First-principles data

Q: What does HSE06 give for YAuGa (space group P63/mmc)?
A: The DOS within ~0.2 eV of E_F is 0.397 states/eV per atom, the G_Hill is 53.90 GPa, the aggregate Young's modulus Y (VRH) is 135.3 GPa, the polycrystalline Poisson's ratio ν (Hill average) is 0.255, the longitudinal sound speed in the polycrystalline material is 4.171 km/s and the S-wave velocity of the polycrystalline material is 2.393 km/s.

Q: What does r²SCAN give for IrRh2Zn (space group Cmmm)?
A: The lowest zone-centre optic mode frequency (negative when imaginary) is 69.37 1/cm.

Q: What does GGA-PBEsol give for ordered Cd0.25Zn0.75S0.5Se0.5 (space group Amm2) (remark: doubtful)?
A: The average electronic part of the relative permittivity is 6.897 and the n_avg (long-wavelength limit, mean over directions) is 2.626.

Q: What does B3PW91 give for ordered Mg0.25Hg0.75S0.5Te0.5 (space group R3m) (+2% equibiaxial strain in (0001), other strain components zero)?
A: The calculated minimum vertical band gap is 0.258 eV.

Q: What does MACE-MPA-0 (machine-learned potential) give for Ag2PbBr4 (space group C2/m) (-0.75% (010) biaxial strain)?
A: The volume is 35 Å3/atom.

Q: What does LDA give for BaMgH2O2At2 (space group Cm)?
A: The ΔH_f is -1.8 eV/atom.

Q: What does r2SCAN+rVV10 give for ordered YAl0.5In0.5I4 (space group P-1)?
A: The ρ_calc is 4.463 g cm⁻³, the nearest-neighbor distance averaged over all atoms is 3.056 Å, the a-axis length is 8.101 Å, the b-axis lattice constant is 8.390 Å, the lattice parameter c is 8.842 Å and the Al–neighbour distance averaged over the 6 closest atoms is 3.283 Å.

Q: What does PBEsol+DMFT give for V2FeNi9 (space group Immm)?
A: The highest long-lived on-site d-electron moment in the paramagnetic (PM) phase is 2.378 μB and the largest instantaneous d-shell magnetic moment is 2.648 μB.

Q: What does HSE06 give for RbNaLiSb (space group R3m)?
A: The ρ_calc is 2.759 g cm⁻³, the nearest-neighbor distance averaged over all atoms is 3.108 Å, the a-axis length is 5.059 Å, the lattice parameter c is 19.32 Å and the mean distance between the antimony site and the 6 closest atoms is 3.003 Å.

Task: estimate the r2SCAN+rVV10 result for Cu2CrS4 (space group P-42m) (-1% (001) biaxial strain).
Answer: volume 20 Å3/atom

Q: What does GGA-PBEsol give for Al2PtPd (space group P4/mmm)?
A: The basal-plane ρλ is 8.279 10⁻¹⁶ Ω m², the ρ_0 × λ (∥ c) is 8.386 10⁻¹⁶ Ω m² and the polycrystalline Poisson's ratio ν (Hill average) is 0.390.

Q: What does GGA-PBEsol give for Mo2N (space group R-3m)?
A: The volume is 12 Å3/atom.
When Mo2N (I41/amd) is measured, the volume is 11.76 Å³/atom (diffraction).

Task: estimate the GGA-PBEsol result for ordered Au2Sn0.5Si0.5S3 (space group Cm).
Answer: lowest zone-centre optic mode frequency (negative when imaginary) 29.32 1/cm

Task: estimate the GGA-PBEsol result for Mg2Cd2Hg2TeS5 (space group C2) (+3% uniaxial strain along [010]) (remark: without LO-TO splitting).
Answer: top zone-centre optical mode 336 1/cm

Q: What does vdW-DF-C09 give for In2S (space group Cmcm) (-4.5% (001) biaxial strain)?
A: The volume is 23 Å3/atom.

Q: What does r²SCAN give for CaBi2SnO6 (space group R3) (P = 6 GPa)?
A: The low-frequency dielectric constant is 40.

Q: What does SevenNet-0+D3(BJ) (machine-learned potential) give for PbO2 (space group I4/m)?
A: The ΔH_f is -0.9 eV/atom.
As measured, PbO2 (tetragonal, P42/mnm) has a formation enthalpy of -277.4 kJ/mol (298 K).

Q: What does LDA give for Cs2PbCl2At2 (space group I4/mmm)?
A: The calculated bandgap is 1.9 eV.

Q: What does SCAN+rVV10 give for BaSrGe4P4 (space group P2/m)?
A: The calculated bandgap is 0.0 eV.

Task: estimate the GGA-PBEsol result for PbSnO3 (space group R-3).
Answer: lowest zone-centre optic mode frequency (negative when imaginary) 84.49 1/cm, average electronic part of the relative permittivity 4.905, n_avg (long-wavelength limit, mean over directions) 2.215 and Δn (n_e − n_o) -0.090

Task: estimate the GFN1-xTB (tight binding) result for wurtzite GaP (space group P63mc).
Answer: volume 23 Å3/atom
As measured, GaP (F-43m) has a volume of 20.24 Å³/atom (diffraction).

Q: What does AM05 give for AgRbBi2S4 (space group C2)?
A: The electron effective mass is 0.33 m0.

Q: What does GGA-PBEsol give for ZrCu2 (space group Cmcm) (remark: without LO-TO splitting)?
A: The top zone-centre optical mode is 209 1/cm.

Q: What does PET-OMAD-S+D3(BJ) (machine-learned potential) give for Bi3S3O2 (space group I4/mmm) (+3% uniaxial strain along [100])?
A: The energy relative to the unstrained structure is 4.310 meV atom⁻¹ and the uniaxial normal stress (compression negative) is 2.379 GPa.